Computed values

cadmium cobalt phosphide (CdCo2P2) (I4/mmm), +1.5% biaxial strain in the (100) plane, other dimensions held; MACE-MPA-0 (machine-learned potential); lowest optical-branch frequency at the BZ center (negative for an imaginary mode): 102.3 cm^-1
bismuth yttrium oxide (BiYO3) (R-3); r2SCAN+D3(BJ); theoretical electronic band gap: 3.09 eV [measured: BiYO3 (defective fluorite-type cubic, Fm-3m): smallest direct gap 3.6 eV (film, spectroscopic ellipsometry and optical transmission)]
magnesium mercury telluride (MgHg6Te7) (R3m), -1.6% uniaxial strain along [0001]; r²SCAN; mean transverse strain ε_trans: 0.460 %
Al5N2P2As (R3m), -1% uniaxial strain along [1-100]; optB88-vdW; electronic density of states near the Fermi level (within about 0.2 eV): 0.043 states/eV per atom